DFT results

PET-OMAD-S (machine-learned potential) run on Hg1 Mg3 S4 (No. 215) (remark: without LO-TO splitting) finished: highest Γ-point phonon frequency = 342 1/cm
PET-OMat-S (machine-learned potential) run on Pd5Si3 (Cmmm) (remark: without LO-TO splitting) finished: highest Γ-point phonon frequency = 376 1/cm
r²SCAN run on ZrNbSi2As2 (P4mm) (remark: without LO-TO splitting) finished: highest Γ-point phonon frequency = 365 1/cm
MACE-MPA-0+D3(BJ) (machine-learned potential) run on C14H10 (P21), at 3 GPa (remark: doubtful: it relaxed to a cell whose proportions differ from the given one's by over 8%; without LO-TO splitting) finished: highest Γ-point phonon frequency = 3200 1/cm; vs measured: C14H10 (P21) at ambient pressure: highest zone-centre phonon 3088 cm⁻¹ (295 K, Raman scattering)
r²SCAN run on B2 Hf1 Zr1 (No. 123), on the lattice of HfZrC2 (remark: without LO-TO splitting) finished: highest Γ-point phonon frequency = 640 1/cm
PET-OMat-S (machine-learned potential) run on Hg2 Mg2 S3 Se1 (No. 160) (remark: without LO-TO splitting) finished: highest Γ-point phonon frequency = 343 1/cm
EAM (force field) run on Fe7 Pt1 (No. 47) (remark: without LO-TO splitting) finished: highest Γ-point phonon frequency = 322 1/cm
MACE-MPA-0 (machine-learned potential) run on Ge1 Na1 Nb1 O6 Sr1 (No. 216) (remark: without LO-TO splitting) finished: highest Γ-point phonon frequency = 811 1/cm
LDA run on Cl (elemental chlorine) (No. 64), at 1.5 GPa (remark: doubtful: it relaxed to a cell whose proportions differ from the given one's by over 8%; without LO-TO splitting) finished: highest Γ-point phonon frequency = 449 1/cm; vs measured: Cl (Cmce) at ambient pressure: highest zone-centre phonon 539 cm⁻¹ (Raman spectroscopy)
HSE12 run on Hg2 Po1 Te1 (No. 123), +1% uniaxial strain along [110] (remark: without LO-TO splitting) finished: highest Γ-point phonon frequency = 104 1/cm
PBEsol run on Ge2 Ir2 U1 (No. 139), +3% biaxial strain in the (001) plane (remark: not the ground state; without LO-TO splitting) finished: highest Γ-point phonon frequency = 307 1/cm
PET-OMat-S (machine-learned potential) run on Al2 Nb1 Ni2 Pt3 (No. 156) (remark: without LO-TO splitting) finished: highest Γ-point phonon frequency = 343 1/cm
rVV10 run on S3 Se1 Sn1 V1 (No. 6) (remark: without LO-TO splitting) finished: highest Γ-point phonon frequency = 314 1/cm
r2SCAN+D3(BJ) run on C2H2N6O4 (P21/c), at 6 GPa (remark: without LO-TO splitting) finished: highest Γ-point phonon frequency = 3228 1/cm
MACE-MPA-0 (machine-learned potential) run on Nb1 Pd8 Ti1 (No. 83) (remark: without LO-TO splitting) finished: highest Γ-point phonon frequency = 188 1/cm
HSE06 run on Tl4IrS4 (C2/m) (remark: without LO-TO splitting) finished: highest Γ-point phonon frequency = 339 1/cm
PBEsol run on BiSbO4 (bismuth antimonate) (No. 141) (remark: without LO-TO splitting) finished: highest Γ-point phonon frequency = 759 1/cm; vs measured: BiSbO4 (C2/c): highest zone-centre phonon 783 cm⁻¹ (powder, Raman)
r2SCAN+D3(BJ) run on C16H10ZnN4O2 (No. 2), at 3 GPa (remark: without LO-TO splitting) finished: highest Γ-point phonon frequency = 3238 1/cm
r²SCAN run on Ag2 O2 Pd1 (No. 71), +2% biaxial strain in the (010) plane, other dimensions held (remark: without LO-TO splitting) finished: highest Γ-point phonon frequency = 470 1/cm
SevenNet-0 (machine-learned potential) run on Li4 O1 Pb2 S5 (No. 8) (remark: without LO-TO splitting) finished: highest Γ-point phonon frequency = 396 1/cm
PBEsol run on Cd1 S2 Zn1 (No. 115), -0.8% biaxial strain in the (110) plane (remark: without LO-TO splitting) finished: highest Γ-point phonon frequency = 315 1/cm
PBEsol run on Ba3 Ge3 Pb2 Sb1 Sr3 (No. 5) (remark: without LO-TO splitting) finished: highest Γ-point phonon frequency = 149 1/cm
PET-MAD-S 1.6 (machine-learned potential) run on YNbIr2Sb2 (Pmn21) (remark: without LO-TO splitting) finished: highest Γ-point phonon frequency = 233 1/cm
PBEsol run on Al4 Ga1 N5 (No. 82), +3% uniaxial strain along [110] (remark: without LO-TO splitting) finished: highest Γ-point phonon frequency = 710 1/cm